Computed values

[PBEsol] CdMnO₂ in R3̄m, (0001)-plane biaxial strain: -2.4%: net spin moment = 1.2 μB per atom
[r2SCAN] BiSc₂AlO₆ in R3: conduction-band effective mass = 0.91 m0
[LAK] rocksalt tantalum monocarbide in Fm3̄m: electronic density of states near the Fermi level (within about 0.2 eV) = 0.289 states/eV per atom, Fermi-surface average of vF = 10.47 10⁵ m/s
[LDA] MgCu₂Te₂ in P4̄m2 (remark: without LO-TO splitting): top zone-centre optical mode = 263 cm^-1
[PBEsol] Zr₂CN in P4/mmm, (100)-plane biaxial strain: -1.5%: lowest optical phonon frequency at Γ (imaginary shown as negative) = 220.4 cm^-1
[PBEsol] SnPI in Cm: lowest optical phonon frequency at Γ (imaginary shown as negative) = 23.44 cm^-1
[PBE] Sc3InAlN5 in Imm2, +1.5% biaxial strain in the (001) plane, other dimensions held: E(ε) − E(0) = 7.150 meV/atom, average in-plane stress (tensile positive) = 6.822 GPa
[HSE06@PBE] Bi₄PO₄Cl in C2/m, under biaxial strain of -3% in the (001) plane, other dimensions fixed: calculated Eg = 0.8 eV
[r2SCAN] Ruddlesden-Popper barium orthoplumbate: V/N = 18 Å³ per atom; vs observed: volume = 17.44 Å³/atom (diffraction)
[PBEsol] spinel magnesium orthogermanate, (110)-plane biaxial strain: +2%: conduction-band effective mass = 0.31 m0
[PBE] tetragonal La2CoO4 in I4/mmm, spins alternating (101) planes: density = 7.071 g/cm^3, mean nearest-neighbour distance = 2.148 Å
[MACE-MPA-0 (machine-learned potential)] ordered Ge₀.₂₅Si₀.₇₅O₂ in P312, P312 site ordering, fraction of unlike pairs = 50%: ΔE relative to the P3 configuration = -0.316 meV/atom
[PBE+D3(BJ)] Hf2Zr2S3Se5 in P3m1, +3% biaxial strain in the (0001) plane: out-of-plane strain normal to (0001) = -1.328 %
[PBEsol] Cu4Al3GaO8 in P-3m1: density = 5.448 g/cm^3, mean nearest-neighbour distance = 1.870 Å, unit cell dimension a = 2.877 Å, cell parameter along the c axis = 22.65 Å, mean Al-site bond distance (CN = 6) = 1.918 Å
[SevenNet-l3i5 (machine-learned potential)] Mg2Zn3O5 in R3m: lowest optical phonon frequency at Γ (imaginary shown as negative) = 61.02 cm^-1
[PBE] ZrPtS₄, atomically thin sheet, uniaxial strain of +2% in the sheet plane, transverse to the shortest primitive vector: calculated Eg^dir = 1.082 eV
[PBEsol] KLi4NbO5 in P-1: unit cell dimension a = 5.762 Å, b-axis lattice constant = 5.891 Å, cell parameter along the c axis = 8.177 Å, density = 3.351 g/cm^3, mean nearest-neighbour distance = 1.985 Å, min. Li–1NN distance = 1.885 Å; vs observed: a = 8.169, b = 5.922, c = 5.897 Å (single crystal, X-ray diffraction, on the paper's own axes)
[TPSS] 1T-NbTe2 in P-3m1: calculated Eg = 0.0 eV; vs observed: NbTe2 (C2/m): band gap = 0 eV (a metal, no gap)
[PBEsol] sodium indate (NaInO₂) in R3̄m, (0001)-plane biaxial strain: +1.6% (remark: doubtful): hole effective mass mh* harmonically averaged over directions = 1.720 m0
[PBEsol] Ba₂CuO₂Cl in R3̄m, (0001)-plane biaxial strain: +1%: out-of-plane strain normal to (0001) = -1.020 %
[PBE] ordered Cd₁.₅Zn₁.₅P₂ in P4̄3m, keeping the Mg₃Zn₃P₄ lattice: mean nearest-neighbour distance = 2.506 Å, mean Cd-site bond distance (CN = 4) = 2.629 Å
[PBEsol] Fe₅ZnO₈ in F4̄3m, +0.5% strain applied along the [111] axis (remark: not the ground state): electronic density of states near the Fermi level (within about 0.4 eV) = 0.752 states/eV per atom, spin polarization P close to the Fermi level = -94.43 %, max. atomic spin moment ms = 3.366 μB, E(ε) − E(0) = 0.054 meV/atom, axial stress under uniaxial loading (tensile positive) = 0.534 GPa
[vdW-DF-C09] TiSe in P63/mmc, +2.4% biaxial strain in the (0001) plane (remark: without LO-TO splitting): top zone-centre optical mode = 264 cm^-1
[revPBE] GaAlNAs in P3m1: lowest optical phonon frequency at Γ (imaginary shown as negative) = 81.61 cm^-1
[LDA] TaNbN2 in P-6m2, +1% biaxial strain in the (0001) plane: electronic density of states near the Fermi level (within about 0.2 eV) = 0.206 states/eV per atom, Fermi-surface average of vF = 4.492 10⁵ m/s
[PBE+D3(BJ)] VSnS₄ in P3̄m1, [11̄00] axis strained by +1%, remaining dimensions unchanged: electronic density of states near the Fermi level (within about 0.2 eV) = 0.327 states/eV per atom, spin polarization P close to the Fermi level = 90.21 %, max. atomic spin moment ms = 1.101 μB, E(ε) − E(0) = 0.731 meV/atom, axial stress under uniaxial loading (tensile positive) = 1.294 GPa
[LDA] GaB₃N₂P₂ in Amm2, at p = 1.5 GPa: V/N = 10 Å³ per atom
[HSEsol] MoSSe in P6̄m2, -1.5% strain applied along the [112̄0] axis: calculated Eg^dir = 1.510 eV
[r2SCAN+rVV10] TiNbMo₂ in Fm3̄m: V/N = 16 Å³ per atom
[optB88-vdW] L12 FeNi3 in Pm-3m: calculated Eg = 0.0 eV
[LDA] ruthenium(VIII) oxide (RuO₄) in C2/c, under biaxial strain of +1.5% in the (100) plane, other dimensions fixed: E(ε) − E(0) = 1.093 meV/atom, average in-plane stress (tensile positive) = 0.854 GPa
[PBEsol] HfZr₂N₃ in C2/m, -2% strain applied along the [001] axis: calculated Eg = 0.0 eV